When V4SnSiC2 (No. 187) is calculated with DFT (r2SCAN), the average volume per atom is 12.3 Å³ per atom.

When Zr4C2As (No. 63) is calculated with DFT (r2SCAN), the average volume per atom is 16.3 Å³ per atom.

When Ra2AmOsO6 (No. 225) is calculated with DFT (r2SCAN), the average volume per atom is 15.6 Å³ per atom.

When Fe2Te3Se (No. 6) is calculated with DFT (r2SCAN), the average volume per atom is 23.8 Å³ per atom.

We ran r2SCAN+rVV10 on FrRbAg2Te2 (P-3m1) and found that its average volume per atom is 35.6 Å³ per atom.

Experiment gives LaGa2 (P6/mmm) a volume of 23.79 Å³/atom (diffraction). We ran DFT (r2SCAN) on LaGa2 (No. 191) and found that its average volume per atom is 23.9 Å³ per atom.

When ScPd3Cu2 (No. 65) is calculated with DFT (r2SCAN), the average volume per atom is 14.5 Å³ per atom.

We ran r2SCAN+U on Ni2FeSbO6 (No. 146) and found that its average volume per atom is 10.5 Å³ per atom.